AsCoRh [Pnma], +1.2% uniaxial strain along [010]
functional: MACE-MPA-0 (machine-learned potential)
cell volume per atom: 13.2 Å³/atom
expt.: unstrained AsCoRh (Pnma): volume = 12.99 Å³/atom (diffraction)

NbO4V [I-4m2], no spin
functional: GGA-PBEsol
cell volume per atom: 10.8 Å³/atom